Calculated properties

formula & space group & case & functional & remark & result & experimental value \\
\hline
Co₂In₃Si & Fd3̄m & - & DFT-PBE & - & a 11.59 angstrom & - \\
SnSi3O8 & Immm & - & LDA+U & - & CBM effective mass 0.38 m_e & - \\
Mg3Zn5O8 & Pm & Pm order with 42% unlike pairs & BLYP & - & calculated smallest valence-to-conduction band gap at the same k-point 1.790 eV & - \\
NTeZr₂ & Pmm2 & (100) in-plane biaxial strain of +3%, no out-of-plane cell relaxation & DFT-PBE & - & D(E) averaged from about 0.2 eV below to about 0.2 eV above EF 0.708 states/eV per atom; elastic strain energy 26.68 meV/atom; ⟨σ∥⟩ (tension positive) 7.098 GPa & - \\
Ge₃Sn₅ & P4̄3m & under biaxial strain of -2.4% in the (001) plane & MACE-MPA-0 (machine-learned potential) & - & elastic strain energy 5.000 meV/atom; ⟨σ∥⟩ (tension positive) -1.134 GPa & - \\
cubic O₃SrTi & Pm3̄m & [001] axis strained uniaxially by -0.5% & DFT-PBEsol & - & volume 11.8 Å³ per atom & unstrained O3SrTi (Pm-3m): volume = 11.85 Å³/atom (diffraction) \\
6R-CaSi2 & R-3m & - & DFT-PBEsol & - & formation energy from the elements -0.42 eV/atom & formation enthalpy = -113 kJ/mol (give or take 0.017, at 298 K, from vapour pressures by Knudsen effusion) \\
Cd₃Zr & Pm3̄m & - & PET-OMat-S (machine-learned potential) & - & formation energy from the elements -0.10 eV/atom & - \\
spinel In₂O₄Zn & Fd3̄m & [111] axis strained uniaxially by -1% & DFT-PBE & - & volume 13.2 Å³ per atom & - \\
AlLiS₂ & P3m1 & under biaxial strain of -3% in the (0001) plane & PET-OMat-S (machine-learned potential) & - & volume 19.2 Å³ per atom & - \\
NiFeSb & F-43m & - & DFT (LDA) & not the ground state & D(E) averaged from about 0.2 eV below to about 0.2 eV above EF 1.788 states/eV per atom; avg. Fermi velocity vF 1.772 10⁵ m/s; spin polarization ratio near the Fermi energy -78.95 %; highest spin magnetic moment among all atomic sites 3.038 Bohr magnetons & - \\
Se₃W & P6/mmm & pressure: 8 GPa & PET-OMAD-S (machine-learned potential) & - & volume 28.2 Å³ per atom & - \\
HgMnSe₂ & R3m & - & WC & - & calculated VBM–CBM gap 0.00 eV & - \\
O₃Y₂ & P2₁/m & under biaxial strain of +0.75% in the (010) plane & DFT-r2SCAN & - & a 9.170 angstrom; b 3.370 angstrom; c-axis lattice parameter 9.352 angstrom; mass per unit volume 5.411 g/cc; mean nearest-neighbor separation 2.259 angstrom; shortest center-to-vertex distance in the O coordination polyhedron 2.202 angstrom & unstrained O3Y2 (cubic, Ia-3): density = 5 g/cm³ (theoretical density, X-ray and pycnometer) \\
HfNbO₈Sn₂ & P4̄m2 & - & DFT-PBEsol & doubtful & D(E) averaged from about 0.4 eV below to about 0.4 eV above EF 0.246 states/eV per atom & - \\
Ba₂I₂O & Cmmm & [010] axis strained uniaxially by +1% & HSE06@PBE & - & calculated smallest valence-to-conduction band gap at the same k-point 3.579 eV & - \\